At the HSE06 level, MnVO3 in R3c shows a calculated band gap of 0.00 eV.
At the HSE06@PBE level, Na₂TaNbO₆ in No. 146 (+2% biaxial strain parallel to (0001), zero out-of-plane strain) shows a calculated smallest direct gap of 4.381 eV.
At the MACE-MPA-0 (machine-learned potential) level, fluorite-type magnesium fluoride in No. 225 (under 4 GPa) shows a volume of 9.9 Å³ per atom. In the lab, MgF2 (P42/mnm) at ambient pressure shows a volume of 10.87 Å³/atom (diffraction).
According to LDA, a sheet of Ge2SSe (remark: without LO-TO splitting) has a top optical phonon of 312 cm⁻¹.
According to r2SCAN+D3(BJ), SnZnO₂ in No. 6 has a lattice constant a of 4.775 Å, a lattice constant b of 3.356 Å, a lattice constant c of 11.00 Å, a density of 6.113 g/cm³, a mean distance to the nearest neighbour of 2.055 Å and a β of the conventional cell of 92.57 °.
At the GGA-PBE level, TaNbC in No. 156 (+3% biaxial strain parallel to (112̄0), zero out-of-plane strain) shows a density of states at the Fermi level of 0.266 states/eV per atom, an energy relative to the unstrained cell of 42.57 meV/atom and a mean in-plane stress, positive in tension of 14.96 GPa.
At the GGA-PBEsol level, Si₃C₅ in No. 215 shows a density of 3.285 g/cm³, a mean distance to the nearest neighbour of 1.733 Å, a lattice constant a of 4.178 Å and a mean distance from the C site to its 4 nearest neighbours of 1.781 Å.
At the r²SCAN level, thortveitite-type lutetium pyrosilicate shows a calculated band gap of 5.31 eV. Experiment gives it an optical gap of 7.15 eV (10 K, exciton peak in synchrotron VUV luminescence excitation).